DFT results

rev-vdW-DF2 gives hexagonal Ti (space group P6/mmm, #191) (at 8 GPa) a lowest Γ-point phonon frequency excluding acoustic modes (imaginary reported as negative) of 135.4 1/cm.
PBEsol gives trigonal Hf$_2$N$_2$S (space group P$\bar{3}$m1, #164) a calculated bandgap of 0.79 eV.
CHGNet 0.3.0 (machine-learned potential) gives TiN a mean atomic volume of 9.6 Å^3/atom. Experimentally, it has a volume of 9.51 Å³/atom (diffraction).
PBEsol predicts that trigonal ZnCd$_5$S$_3$Se$_3$ (space group P3m1, #156) has a lowest Γ-point phonon frequency excluding acoustic modes (imaginary reported as negative) of 23.39 1/cm.
PBEsol gives cubic Pt$_2$Sr (space group Fd$\bar{3}$m, #227) (remark: without LO-TO splitting) a highest Γ-point phonon frequency of 197 1/cm.
PET-MAD-S 1.6 (machine-learned potential) gives hexagonal Nb$_2$TaC$_3$ (space group P$\bar{6}$m2, #187) a Voigt–Reuss–Hill shear modulus of 112.3 GPa, a Hill Young's modulus E$_H$ of 292.0 GPa, a Poisson's ratio ν$_H$ in the Hill approximation of 0.300, a polycrystalline longitudinal sound velocity of 6.796 km s⁻¹, a polycrystalline shear wave velocity of 3.632 km s⁻¹ and a Debye characteristic temperature from elastic data of 512.5 K.
GFN1-xTB (tight binding) predicts that hexagonal SnSiGe$_2$ (space group P6$_3$mc, #186) (-1.6% biaxial strain in the (0001) plane) has a mean atomic volume of 25.2 Å^3/atom.
MEAM (force field) predicts that 3C-SiC (+1% uniaxial strain along [110]) has a strain energy of 1.069 meV atom⁻¹ and a uniaxial tensile stress (negative in compression) of 3.310 GPa.
PBE predicts that monoclinic Sn$_2$In$_3$CuAg$_2$ (space group Pm, #6) (+0.75% shear strain between [010] and [100]) has a calculated bandgap of 0.00 eV.
PBE+U gives rhombohedral Ni$_3$PbCs$_4$F$_{12}$ (space group R$\bar{3}$m, #166) a lattice constant a of 6.421 angstrom and a unit cell dimension c of 31.21 angstrom.
PBEsol gives monoclinic Al$_8$Cu$_3$Ni (space group C2, #5) (remark: doubtful: it includes the strain energy of another functional's geometry) a formation energy per atom of -0.25 eV per atom.
PBEsol0 gives trigonal EuLaO$_3$ (space group P3m1, #156) a total magnetic moment per atom of 1.20 μ_B/atom.
LDA predicts that tetragonal PbFe$_2$SrO$_6$ (space group P4/mmm, #123) (at 2 GPa) has a relative volume change of -1.068 %.
PBE gives monoclinic Ni$_2$PdCo (space group C2/m, #12) (+2% uniaxial strain along [100]) a mean atomic volume of 12.3 Å^3/atom.
r²SCAN gives monoclinic Pb$_4$MgS$_3$Se$_2$ (space group Cm, #8) (+3% shear strain between [001] and [010]) a calculated lowest direct bandgap of 1.356 eV.
PBE predicts that an isolated sheet of InB$_2$N$_3$ has a calculated lowest direct bandgap of 3.192 eV.
PBE predicts that tetragonal IrMn$_3$N (space group P$\bar{4}$m2, #115) has a mean atomic volume of 11.5 Å^3/atom. In the lab, IrMn3N (Pm-3m) shows a volume of 11.98 Å³/atom (diffraction).
PBE predicts that tetragonal NbAlSr$_2$O$_6$ (space group P4/mmm, #123) has a calculated lowest direct bandgap of 2.392 eV.
LAK gives orthorhombic BiCuO$_2$ (space group Immm, #71) (-0.75% biaxial strain in the (010) plane) a reciprocal of the direction-averaged inverse hole effective mass of 1.497 m0, a strain energy of 1.413 meV atom⁻¹ and a mean biaxial stress (tension positive) of -1.362 GPa.
LDA predicts that hexagonal SnFe$_2$Si (space group P$\bar{6}$m2, #187) has an electronic density of states near the Fermi level (within about 0.4 eV) of 0.922 states/eV per atom, a spin polarization near E$_F$ of -56.53 % and a maximum local spin moment of 1.250 μB.
PET-OMat-S (machine-learned potential) gives stannite-type SnZnCu$_2$S$_4$ (+2.25% biaxial strain in the (110) plane, other dimensions held) a strain energy of 9.788 meV atom⁻¹ and a mean biaxial stress (tension positive) of 3.246 GPa.
PBE gives trigonal ZnBeO$_2$ (space group P3m1, #156) (+1.5% biaxial strain in the (0001) plane, other dimensions held) a calculated lowest direct bandgap of 2.144 eV.
PBEsol predicts that monoclinic W$_2$ZnCdO$_8$ (space group P2, #3) has a Voigt–Reuss–Hill shear modulus of 42.30 GPa, a Hill Young's modulus E$_H$ of 115.2 GPa, a Poisson's ratio ν$_H$ in the Hill approximation of 0.362, a polycrystalline longitudinal sound velocity of 4.973 km s⁻¹ and a polycrystalline shear wave velocity of 2.313 km s⁻¹.
LDA predicts that triclinic AgGeF$_6$ (space group P$\bar{1}$, #2) (remark: doubtful) has a mean atomic volume of 11.7 Å^3/atom.
WC predicts that an isolated sheet of WNbS$_4$ has an E$_{vac}$ − E$_F$ of 5.93 eV.
PBE+D3(BJ) gives hexagonal Ga$_2$SeS (space group P$\bar{6}$m2, #187) (-2.4% uniaxial strain along [11-20]) a unit cell dimension c of 15.73 angstrom, a mass density of 4.556 g cm⁻³, a ⟨d$_{NN}$⟩ of 2.406 angstrom, a minimum first-shell coordination distance d$_{min}$ of Ga of 2.365 angstrom, a longest Ga–X distance (X = first-shell neighbor) of 2.458 angstrom and an average lateral strain of 0.566 %.
vdW-DF-cx predicts that ZnO (space group P42/mnm) (+3% biaxial strain in the (001) plane, other dimensions held) has a reciprocal of the direction-averaged inverse hole effective mass of 0.422 m0, a strain energy of 17.49 meV atom⁻¹ and a mean biaxial stress (tension positive) of 7.070 GPa. Experimentally, unstrained ZnO (wurtzite, P63mc) has a hole mass of 0.59 m_e (single value).
r²SCAN predicts that trigonal AlScYN$_3$ (space group P3m1, #156) (remark: without LO-TO splitting) has a highest Γ-point phonon frequency of 681 1/cm.
PET-MAD-S 1.6 (machine-learned potential) predicts that monoclinic Hf$_3$Ge$_3$N$_8$ (space group C2, #5) has a compression modulus of 149 GPa.
PBEsol predicts that tetragonal MoZrS$_5$ (space group I4mm, #107) has an electronic density of states near the Fermi level (within about 0.2 eV) of 0.522 states/eV per atom.
PBEsol predicts that monoclinic TaSi$_5$C$_3$Ge$_3$ (space group Cm, #8) has a mean atomic volume of 15.0 Å^3/atom.
PBE+D3(BJ) predicts that monoclinic Hf$_4$Se$_5$Te$_3$ (space group Cm, #8) (Cm order with 54% unlike pairs) has a mass density of 7.931 g cm⁻³, a ⟨d$_{NN}$⟩ of 2.715 angstrom, a lattice constant a of 26.16 angstrom, a unit-cell parameter b of 3.759 angstrom, a unit cell dimension c of 6.529 angstrom and an angle β between the conventional lattice vectors a and c of 103.3 °.